{"formula": "Cs2Ti2As2O", "sg": "No. 12", "xc": "r2SCAN", "remark": "the magnetic order is undecided", "magnetic moment [μ_B/atom]": 0.00}
{"formula": "calcium manganese nitride Ca3Mn5N8", "sg": "No. 81", "xc": "r2SCAN", "remark": "the magnetic order is undecided", "magnetic moment [μ_B/atom]": 0.44}
{"formula": "thallium calcium manganese sulfide Tl4Ca3Mn2S7", "sg": "No. 156", "xc": "r2SCAN", "stabilization energy of the lowest collinear or noncollinear state relative to the ferromagnet [meV per magnetic atom]": 260}
{"formula": "chalcopyrite CuInTe2", "case": "(102) slab", "xc": "r2SCAN", "surface energy [J/m2]": 0.38}
{"formula": "mercury manganese vanadium oxide HgMnV2O6", "sg": "No. 139", "xc": "r2SCAN+U", "magnetic moment [μ_B/atom]": 0.00}
{"formula": "potassium lanthanum palladium oxide KLaPd2O4", "sg": "No. 123", "xc": "HSE06", "calculated energy gap [eV]": 0.90}
{"formula": "Mn3Co4Sn", "sg": "P4/mmm", "xc": "PBE", "magnetic moment [μ_B/atom]": 1.63}
{"formula": "cerium scandium boride Ce2ScB4", "sg": "No. 166", "xc": "PBE", "bulk modulus B [GPa]": 89}
{"formula": "sodium titanium chloride Na2TiCl4", "sg": "No. 55", "xc": "PBE", "volume per atom [Å³ per atom]": 23.0, "lab value": "volume 22.92 Å³/atom (diffraction)"}
{"formula": "sodium barium tungsten oxide Na2BaW2O8", "sg": "No. 148", "xc": "r2SCAN", "magnetic moment [μ_B/atom]": 0.00}
{"formula": "La2O2Se", "sg": "No. 139", "xc": "PBE", "ΔHf [eV per atom]": -3.08}
{"formula": "sodium gold selenide Na3AuSe2", "sg": "No. 167", "xc": "r2SCAN", "magnetic moment [μ_B/atom]": 0.00}
{"formula": "lithium copper manganese selenide LiCuMnSe2", "sg": "No. 82", "xc": "HSE06", "magnetic moment [μ_B/atom]": 0.00}
{"formula": "hafnium iron hydride HfFeH3", "sg": "No. 63", "xc": "r2SCAN", "ρ_calc [g/cm^3]": 10.16, "cohesive energy (E_coh) [eV per atom]": 3.93}
{"formula": "BaPdGe2As", "sg": "No. 107", "xc": "r2SCAN", "ΔHf [eV per atom]": -0.66}
{"formula": "Na2LiRu2P2", "sg": "I4/mmm", "xc": "r2SCAN", "volume per atom [Å³ per atom]": 19.1}